According to HSE, LiBe(SO4)F (space group P-1) has a calculated band-gap energy of 8.51 eV.
At the r2SCAN+U level, AgF2FeO (space group P6_3/mmc, #194) shows a calculated band-gap energy of 1.94 eV.
At the an optimally tuned hybrid level, F3LiMg (space group R3c, #161) shows a calculated band-gap energy of 13.80 eV.
At the HSE level, sodium lutetium tungstate (space group P2, #3) shows a calculated band-gap energy of 4.88 eV.
According to HSE, barium zincate (space group I-42d, #122) has a calculated band-gap energy of 3.94 eV.
At the r²SCAN level, Gd2InSn (space group I4/mmm) shows a calculated band-gap energy of 0.00 eV.
According to r2SCAN+U, Li3Ni3O8Ti (space group C2/m, #12) has a calculated band-gap energy of 0.37 eV.
At the r²SCAN level, MnNY3 (space group Pm-3m, #221) shows a calculated band-gap energy of 0.00 eV.
According to HSE, F2IK2Na (space group P2_1/m, #11) has a calculated band-gap energy of 4.54 eV.
At the HSE level, magnesium tin nitride (space group I-42d, #122) shows a calculated band-gap energy of 2.18 eV. Experiment gives MgSnN2 (alloy, Fm-3m) a band gap of 2.3 eV.
At the r2SCAN+rVV10 level, Cl3Cr2O3Sc (space group P2_1/m, #11) shows a calculated band-gap energy of 1.62 eV.
At the PBE+U level, FeSbO4 (space group Cm) shows a calculated band-gap energy of 1.22 eV.